Simulation summary

AlCr2VO6 (space group R3, no. 146), -2% biaxial strain in the (0001) plane by GGA-PBE (remark: not the ground state) => volume 9.5 Å³ per atom
half-Heusler TiPtGe (space group F-43m), +1.6% biaxial strain in the (001) plane by GGA-PBE (remark: doubtful) => electron effective mass 0.53 electron masses
PtNi3SiGe3 (space group Pm) by r2SCAN meta-GGA => volume 13.8 Å³ per atom
ReSSe (space group P-6m2, no. 187) by PBE+D3(BJ) => density of states within about 0.4 eV of the Fermi level 0.708 states/eV per atom
In2NBr (space group R3m, no. 160), at 2 GPa by GGA-PBEsol => lattice constant a 3.552 Å, lattice constant c 24.30 Å, density 6.070 g/cm³, mean distance to the nearest neighbour 2.496 Å, shortest distance from Br to its first shell of neighbours 2.842 Å, longest distance from Br to its first shell of neighbours 2.949 Å
C2Si3 (space group R3m) by GFN1-xTB (tight binding) => volume 13.0 Å³ per atom
wurtzite ZnS by PET-MAD-S 1.6 (machine-learned potential) (remark: without LO-TO splitting) => highest zone-center phonon 334 cm⁻¹; vs measured: ZnS (F-43m): highest zone-centre phonon = 278 cm⁻¹ (at 16 K, by Raman scattering)
NbAsP (space group Cm, no. 8), at 12 GPa by GGA-PBEsol (remark: doubtful: the average over energy may be far from the value at the Fermi level itself, and can even change the other way) => density of states within about 0.4 eV of the Fermi level 0.146 states/eV per atom